| formula | symmetry | system | method | remark | result | measured |
|---|---|---|---|---|---|---|
| GeSb2Se2Te2 | Imm2, no. 44 | - | SevenNet-l3i5 (machine-learned potential) | - | enthalpy of formation -0.10 eV/atom | - |
| P | Cmce | +2.4% biaxial strain in the (010) plane, other dimensions held | PBE+D3(BJ) | - | density of states within about 0.2 eV of the Fermi energy 0.037 states/eV per atom; total energy per atom referenced to zero strain 9.837 meV atom⁻¹; mean in-plane normal stress in the tension-positive convention 3.570 GPa | - |
| HfTi3Si4 | Pm, no. 6 | Pm atomic arrangement with 30% mixed pairs | GGA-PBEsol | - | unit-cell edge length a 6.559 Å; unit-cell edge length b 3.655 Å; c-axis lattice parameter 10.06 Å; crystallographic density Dx 5.982 g/cm³; mean NN distance 2.488 Å; cell angle beta (conventional cell) 90.06 degrees | - |
| SmPtNiSi2 | I4mm | - | MACE-MPA-0 (machine-learned potential) | - | elastic constant C44 52.78 GPa | - |
| Ba2TiSnO6 | P4/mmm, no. 123 | biaxially strained by +1% in the (100) plane | PET-OMat-S+D3(BJ) (machine-learned potential) | - | total energy per atom referenced to zero strain 2.660 meV atom⁻¹; mean in-plane normal stress in the tension-positive convention 3.067 GPa | - |
| AuNi3 | Pmmm | - | PET-OMat-S (machine-learned potential) | - | lowest optical phonon frequency at Γ (imaginary shown as negative) 108.6 cm-1 | - |
| MoSeTe | P63mc, no. 186 | biaxially strained by +1% in the (0001) plane | HSE06@PBE | - | calculated min. direct gap 1.678 eV | - |
| K2CdSe2O6 | R-3m | - | HSE06@PBE | - | calculated min. direct gap 5.646 eV | - |
| chalcopyrite magnesium silicon diphosphide | - | - | GGA-PBEsol | - | calculated band gap 1.15 eV | band gap = 2.2 eV |
| platinum(IV) selenide | - | free-standing 2D crystal, uniaxial ΔL/L0 = +1% along the in-plane direction orthogonal to a shortest lattice vector | DFT-LDA | - | electron affinity χ 4.61 eV | - |
| wurtzite beryllium monoxide | - | under uniaxial strain of +1.6% in the [0001] direction | HSE06@PBE | - | calculated band gap 9.36 eV | unstrained BeO (P63mc): band gap = 10.6 eV |
| WSSe | - | free-standing 2D crystal, biaxially strained in plane by +1.5% | WC | - | total energy per atom referenced to zero strain 6.809 meV atom⁻¹; average in-plane stress (tensile positive) 2.343 N/m | - |
| Cd2SSe | P-4m2, no. 115 | +3% (001) biaxial strain, out-of-plane dimension fixed | GGA-PBEsol | without LO-TO splitting | ω_max(Γ) 226 cm-1 | - |
| Pd3GaBiS2 | R-3m, no. 166 | biaxially strained by +3% in the (10-10) plane | SevenNet-l3i5 (machine-learned potential) | - | total energy per atom referenced to zero strain 4.463 meV atom⁻¹; mean in-plane normal stress in the tension-positive convention 1.086 GPa | - |
| Hf2ZrNb2N5 | I4mm, no. 107 | - | GGA-PBE | - | atomic volume 11.4 Å³ per atom | - |
| titanium orthosilicate | P4122, no. 91 | - | SevenNet-0 (machine-learned potential) | - | maximum phonon frequency at Γ (simulation cell) 1138 cm-1; total energy with respect to the F-43m-ordered phase 23.43 meV atom⁻¹ | - |